Calculated properties

rhombohedral NiF₃ (R3̄c, #167), at the lattice parameters of PdF₃; BLYP; calculated VBM–CBM gap: 0.00 eV
trigonal La₃O₂S (P3̄m1, #164), at the lattice parameters of La₃N₂S; HSE06; calculated VBM–CBM gap: 0.00 eV
orthorhombic AgGeNO (Pmc2₁, #26); DD-RSH-CAM; calculated VBM–CBM gap: 2.77 eV
hexagonal Al₃P₂As (P6₃mc, #186), at the lattice parameters of Ga₃P₂As; r²SCAN; calculated VBM–CBM gap: 2.01 eV
monoclinic Hf₂ZnN (C2/m, #12); HSE12s; calculated VBM–CBM gap: 0.00 eV
orthorhombic Ga₃AlAs₄ (Pmm2, #25); SCAN0; calculated VBM–CBM gap: 2.40 eV; vs experiment: Ga0.75Al0.25As (alloy, F-43m): band gap 1.81 eV (film, 300 K, direct, reflectivity)
tetragonal YScP₂ (P4/mmm, #123); r²SCAN; calculated VBM–CBM gap: 0.00 eV
trigonal Rh₃Zn₂Sb (P3̄m1, #164); HSE12s+SOC; calculated VBM–CBM gap: 0.00 eV
rhombohedral SrZrO₃ (R3̄c, #167); DD-RSH-CAM; calculated VBM–CBM gap: 6.43 eV
trigonal As₂Se₃ (P3̄m1, #164); HSE06+D3; calculated VBM–CBM gap: 0.95 eV; vs experiment: As2Se3 (amorphous): optical gap 1.75 eV (approximate)
MgCd5S6 (Cm), -1.2% biaxial strain in the (010) plane; r²SCAN; calculated VBM–CBM gap: 1.88 eV
zinc-blende BP (F-43m), -1% uniaxial strain along [110]; r2SCAN+D3(BJ)-ATM; calculated VBM–CBM gap: 1.28 eV; vs experiment: unstrained BP (F-43m): band gap 2.0 eV (300 K)